Ag5Cu in No. 47; r²SCAN+SOC; D(E) averaged from about 0.2 eV below to about 0.2 eV above EF: 0.258 states/eV per atom
BaZnGa in No. 129; optB88-vdW (remark: doubtful: it includes the strain energy of another functional's geometry); formation energy from the elements: -0.38 eV/atom
Ta2CTe2 in No. 166, constrained to the Ta2CSe2 lattice; r²SCAN+D3(BJ); frequency of the lowest Γ-point optical mode (negative values denote imaginary frequencies): 93.56 1/cm
RbBaSb in No. 129; PET-OMat-S+D3(BJ) (machine-learned potential); V/N: 49.9 A^3/atom
Zr6Cr3Ir2Pt in No. 65; SevenNet-0 (machine-learned potential); V/N: 17.5 A^3/atom
Ba2LuWO6 in No. 12; hybrid DFT (HSE06); D(E) averaged from about 0.2 eV below to about 0.2 eV above EF: 0.259 states/eV per atom
Mn2FeSi in No. 216; HISS (remark: not the ground state; doubtful: the cell isn't fully relaxed); D(E) averaged from about 0.2 eV below to about 0.2 eV above EF: 0.439 states/eV per atom; spin polarization ratio near the Fermi energy: -55.99 %; highest spin magnetic moment among all atomic sites: 4.312 μ_B
HgBe3S3Se in No. 160; DFT-PBEsol (remark: doubtful); static dielectric constant ε0: 10.6
ordered Sn0.75Ge0.25S0.5Se1.5 in No. 156, -1.2% [1-100] uniaxial strain; r²SCAN+D3(BJ); frequency of the lowest Γ-point optical mode (negative values denote imaginary frequencies): 15.52 1/cm
Sc3Sn in No. 194; vdW-DF3-opt1; V/N: 21.9 A^3/atom
ordered CuZn0.5Cd0.5VO4 in No. 12, ε_biax = +4.5% in the (001) plane, all other strains zero; DFT (r2SCAN); static dielectric constant ε0: 28.7
GaAlNP in No. 156, at 3 gigapascals; hybrid DFT (HSE06); theoretical electronic band gap: 0.00 eV
Cd2HgSTe2 in I-4m2; Stillinger-Weber (force field); elastic stiffness c44: 25.60 GPa; isotropic Poisson ratio (VRH): 0.302; polycrystalline longitudinal elastic wave velocity vl: 3.421 km/s; transverse acoustic velocity vT in polycrystalline form: 1.823 km/s; Debye temperature ΘD from the average sound velocity: 193.8 K
Mo2ReSSe5 in No. 8, -1.6% biaxial strain parallel to (001); r²SCAN+D3(BJ); longest S–X distance (X = first-shell neighbor): 2.384 Å; ε⊥ (normal to the (001) plane): 1.199 %
WSnS2Se2 in P-6m2; HSE06+D3(BJ); theoretical electronic band gap: 0.00 eV
AgSbAsF12 in No. 1; HSE12s; D(E) averaged from about 0.4 eV below to about 0.4 eV above EF: 0.178 states/eV per atom
La3N2 in R-3m; vdW-DF3-opt1; V/N: 22.4 A^3/atom
Ta2Si (ditantalum silicide) in No. 140, +2.4% [100] uniaxial strain; DFT-PBEsol; V/N: 16.0 A^3/atom
RbGaAsH in P3m1; PET-OMat-S (machine-learned potential); V/N: 23.8 A^3/atom
TiNbMoIr in No. 216; BEEF-vdW; D(E) averaged from about 0.2 eV below to about 0.2 eV above EF: 0.424 states/eV per atom; mean Fermi speed: 3.755 10⁵ m/s
alpha-elemental tin in No. 227, +2% biaxial strain parallel to (111); mBEEF; V/N: 36.4 A^3/atom [experimental value: unstrained Sn (Fd-3m): volume 34.19 Å³/atom (diffraction)]
Co2ZnGe2 in No. 164; hybrid DFT (HSE06); V/N: 13.1 A^3/atom
NaLiMgS2 in No. 156; PET-OMat-S (machine-learned potential); elastic stiffness c44: 17.11 GPa; isotropic Poisson ratio (VRH): 0.266; polycrystalline longitudinal elastic wave velocity vl: 5.645 km/s; transverse acoustic velocity vT in polycrystalline form: 3.187 km/s; Debye temperature ΘD from the average sound velocity: 389.6 K
Pd4Sn in No. 65; DFT-PBEsol; Debye temperature ΘD from the average sound velocity: 263.1 K